With r2SCAN+rVV10, we obtain for Li2HfTe3 (C2/m, #12) a volume of 25.5 Å³ per atom.
With GGA-PBEsol, we obtain for Tl2HgCdInTa3O14 (C2/c) a volume of 13.0 Å³ per atom.
Calculations on Sc3PbB5 (R-3m) with r²SCAN yield a volume of 12.9 Å³ per atom.
With r²SCAN, we obtain for YMgAlGeO6 (P21/c) a volume of 11.6 Å³ per atom.
With HSE, we obtain for CaRh2O4 (Pnma, #62) a volume of 10.7 Å³ per atom. As measured, it has a volume of 10.48 Å³/atom (diffraction).
With GGA-PBEsol, we obtain for Hf3P2S2 (Cmmm) a volume of 19.0 Å³ per atom.
Calculations on LaAgTe2 (P-421m, #113) with r2SCAN+rVV10 yield a volume of 33.2 Å³ per atom.
Calculations on NaZr6N3S6 (P-31m) with r²SCAN yield a volume of 18.9 Å³ per atom.
With r²SCAN, we obtain for Cs3Na9(BO3)4 (Cm, #8) a volume of 14.0 Å³ per atom.
With r²SCAN, we obtain for Fe2TaGa (Fm-3m, #225) a volume of 13.3 Å³ per atom.
With r²SCAN, we obtain for Mg2NbN3 (P21/c) a volume of 10.5 Å³ per atom.
With r²SCAN, we obtain for DyBO3 (dysprosium orthoborate) (R-3c, #167) a volume of 11.9 Å³ per atom.
With r²SCAN, we obtain for Mg5ZnO6 (C2/m, #12) a volume of 9.3 Å³ per atom.
With r²SCAN, we obtain for LiYMgB2N4 (P2/m, #10) a volume of 12.6 Å³ per atom.
Calculations on Ti8N7 (Fm-3m) with r²SCAN yield a volume of 10.1 Å³ per atom.
Calculations on Y2Ru (Pnnm, #58) with r²SCAN yield a volume of 27.6 Å³ per atom.
Calculations on Na2Sn3GeAs4 (R3m) with r2SCAN+rVV10 yield a volume of 24.5 Å³ per atom.
With r²SCAN, we obtain for Ta12MoO33 (C2, #5) a volume of 13.8 Å³ per atom.
Calculations on NaSH (sodium bisulfide) (P4/nmm, #129) with r2SCAN+rVV10 yield a volume of 18.5 Å³ per atom.
With r²SCAN, we obtain for PbGe24Si11O72 (P2, #3) a volume of 15.2 Å³ per atom.
Calculations on HfTa2C3 (P63mc, #186) with r²SCAN yield a volume of 11.5 Å³ per atom.
Calculations on La4PdCu2Si3HCl (R3m, #160) with r²SCAN yield a volume of 21.3 Å³ per atom.
With HSE, we obtain for CaYGaO4 (Pnma) a volume of 12.0 Å³ per atom.
Calculations on Sc4Ta3C7 (P2/m, #10) (nonmagnetic calculation) with r²SCAN yield a volume of 12.1 Å³ per atom.